Simulation summary

DFT (PBEsol) predicts that rhombohedral Cs3RhF6 (space group No. 148) has a unit cell dimension a of 6.791 Å, a unit-cell parameter c of 15.61 Å, a theoretical density of 4.920 g cm⁻³, a mean nearest-neighbor separation of 2.272 Å and an average distance from Cs to its 6 nearest neighbors of 2.972 Å.
r2SCAN meta-GGA gives tetragonal Nb4Co3Ir (space group No. 139) (-4.5% uniaxial strain along [110]) a unit cell dimension a of 5.555 Å, a unit-cell parameter c of 7.480 Å, a theoretical density of 10.69 g cm⁻³, a mean nearest-neighbor separation of 2.656 Å, a minimum first-shell distance around Co of 2.656 Å and a longest Co bond length in the first coordination shell of 2.778 Å.
r2SCAN meta-GGA gives Ba2CoPdN (space group P4/mmm) a unit cell dimension a of 5.725 Å, a unit-cell parameter c of 3.493 Å, a theoretical density of 6.584 g cm⁻³, a mean nearest-neighbor separation of 2.514 Å and an average distance from Ba to its 2 nearest neighbors of 2.863 Å.
r²SCAN+rVV10 predicts that triclinic NiSe6Br2 (space group No. 2) has a unit cell dimension a of 4.319 Å, a cell parameter along the b axis of 7.548 Å, a unit-cell parameter c of 7.988 Å, a theoretical density of 4.921 g cm⁻³, a mean nearest-neighbor separation of 2.313 Å and an average Br nearest-neighbor distance of 2.318 Å.
r2SCAN meta-GGA gives monoclinic RbAg2AuS2 (space group No. 12) (+1.6% biaxial strain in the (010) plane) a unit cell dimension a of 10.54 Å, a cell parameter along the b axis of 5.732 Å, a unit-cell parameter c of 5.770 Å, a theoretical density of 5.358 g cm⁻³, a mean nearest-neighbor separation of 2.563 Å and a minimum first-shell distance around Rb of 3.569 Å.
r2SCAN meta-GGA predicts that B3PAsSb (space group P3m1) (-0.75% biaxial strain in the (0001) plane) has a unit cell dimension a of 3.416 Å, a unit-cell parameter c of 8.474 Å, a theoretical density of 5.043 g cm⁻³, a mean nearest-neighbor separation of 2.041 Å, a minimum first-shell distance around P of 1.924 Å and a longest P bond length in the first coordination shell of 2.067 Å.
HSE06 hybrid DFT predicts that K2ThCu2S4 (space group C2/m) has a unit cell dimension a of 14.57 Å, a cell parameter along the b axis of 4.040 Å, a unit-cell parameter c of 7.627 Å, a theoretical density of 4.451 g cm⁻³, a mean nearest-neighbor separation of 2.613 Å and a cell angle beta (conventional cell) of 110.0 deg. As measured, it has a = 14.522, b = 4.026, c = 7.566 Å (on the paper's own axes).
r2SCAN meta-GGA predicts that HfWB2 (space group Amm2) has a unit cell dimension a of 3.158 Å, a cell parameter along the b axis of 3.266 Å, a unit-cell parameter c of 8.822 Å, a theoretical density of 14.01 g cm⁻³ and a mean nearest-neighbor separation of 2.124 Å.
r2SCAN meta-GGA predicts that Ca2Rh3Ni (space group R-3m) (-1% uniaxial strain along [1-100]) has a unit cell dimension a of 5.274 Å, a unit-cell parameter c of 12.50 Å, a theoretical density of 7.354 g cm⁻³, a mean nearest-neighbor separation of 2.723 Å, a minimum first-shell distance around Rh of 2.579 Å and a longest Rh bond length in the first coordination shell of 2.665 Å.
r2SCAN meta-GGA gives tetragonal K2LiScBr6 (space group No. 87) a unit cell dimension a of 7.353 Å, a unit-cell parameter c of 10.98 Å, a theoretical density of 3.412 g cm⁻³, a mean nearest-neighbor separation of 2.802 Å and an average distance from Br to its 2 nearest neighbors of 2.695 Å.
r2SCAN meta-GGA gives orthorhombic Pb3O4 (space group No. 55) (+3% uniaxial strain along [010]) a unit cell dimension a of 6.917 Å, a cell parameter along the b axis of 10.25 Å, a unit-cell parameter c of 3.428 Å, a theoretical density of 9.370 g cm⁻³, a mean nearest-neighbor separation of 2.235 Å and a minimum first-shell distance around O of 2.181 Å. As measured, unstrained Pb3O4 (P42/mbc) has a density of 9.1 g/cm³ (298 K).
r2SCAN meta-GGA gives monoclinic Ca2Mg3Pd2 (space group No. 12) a unit cell dimension a of 10.58 Å, a cell parameter along the b axis of 4.293 Å, a unit-cell parameter c of 7.675 Å, a theoretical density of 3.809 g cm⁻³, a mean nearest-neighbor separation of 2.826 Å and a cell angle beta (conventional cell) of 113.8 deg.